Simulation summary

At the hybrid DFT (HSE06) level, La2CdZnBi2O2 (P-4m2) shows a theoretical lowest direct band-gap energy E_dir of 0.985 eV and a reciprocal of the direction-averaged inverse hole effective mass of 0.229 m₀.

At the DD-r2SCANH level, CdIn2O4 (cadmium indate) (P-42m) shows a theoretical lowest direct band-gap energy E_dir of 2.616 eV.

According to hybrid DFT (HSE06), Y3ScO6 (R3) (ε_[0001] = -1.6%, uniaxial) has a theoretical lowest direct band-gap energy E_dir of 6.153 eV, a strain energy per atom of 1.709 meV atom⁻¹ and a uniaxial stress (tension positive) of -2.489 GPa.

At the DFT-LDA level, RbYIn2Br6 (R3) (+1.6% (10-10) biaxial strain) shows a theoretical lowest direct band-gap energy E_dir of 3.237 eV.

According to hybrid DFT (HSE06), hexagonal-diamond germanium (P63/mmc) has a theoretical lowest direct band-gap energy E_dir of 0.314 eV.

According to GW (G0W0@r2SCAN), AgCdHgBSe4 (I-4) (+3% uniaxial strain along [100]) has a theoretical lowest direct band-gap energy E_dir of 0.670 eV.

At the hybrid DFT (HSE06) level, Ag2ZrWO6 (R3) shows a theoretical lowest direct band-gap energy E_dir of 3.740 eV.

At the HSEsol level, LaTaN2O (Fmmm) (initial symmetry C2/m) shows a theoretical lowest direct band-gap energy E_dir of 1.589 eV and a median optical excitation energy of 5.335 eV. In experiments on LaTaN2O (alloy, Imma), the band gap is 2.0 eV (optical measurement).